{"formula": "BaPtZn", "sg": "P63/mmc", "case": "Al substituting for Zn, 6.25% Al", "xc": "HSE06", "DOS within ~0.4 eV of EF [states/eV per atom]": 0.349}
{"formula": "ordered In0.25Ga0.75", "sg": "No. 99", "case": "Cd replacing In (Cd_In), 1 in 8", "xc": "PBEsol", "unit-cell parameter a [angstrom]": 4.104, "unit-cell parameter c [angstrom]": 4.681, "average nearest-neighbor distance at the 12-coordinate dopant site [angstrom]": 2.999, "change in cell volume per atom [%]": -0.617}
{"formula": "MgZn5Te6", "sg": "P3m1", "xc": "HSE06", "calculated width of the largest electronic gap close to EF [eV]": 2.257, "calculated HOMO-LUMO gap [eV]": 2.257}
{"formula": "CoPdSn2", "sg": "No. 164", "case": "(10-10)-oriented surface, 6.8 Å film", "xc": "PET-OMat-S (machine-learned potential)", "surface energy σ [J/m²]": 0.94}
{"formula": "CaTaNO2", "sg": "No. 140", "case": "(100)-oriented surface, 8.1 Å film", "experiment": "bulk CaTaNO2 (orthorhombic perovskite, Pnma): band gap = 2.4 eV (powder, diffuse reflectance)", "xc": "HSE06", "calculated energy band gap [eV]": 2.84}
{"formula": "SrZn2", "sg": "P63/mmc", "case": "(10-10) surface, 15.0 Å film", "xc": "PBEsol", "surface energy σ [J/m²]": 0.61}
{"formula": "ordered HfTaS0.5Se3.5", "sg": "No. 156", "case": "neutral Ta self-interstitial (Ta_i), 36-atom cell, from the pure elements", "xc": "r2SCAN+D3(BJ)", "defect formation enthalpy ΔHf [eV]": 1.06}
{"formula": "Y2BiTe", "sg": "R-3m", "case": "neutral Te vacancy, 28-atom cell", "xc": "HSE06", "DOS within ~0.4 eV of EF [states/eV per atom]": 0.374}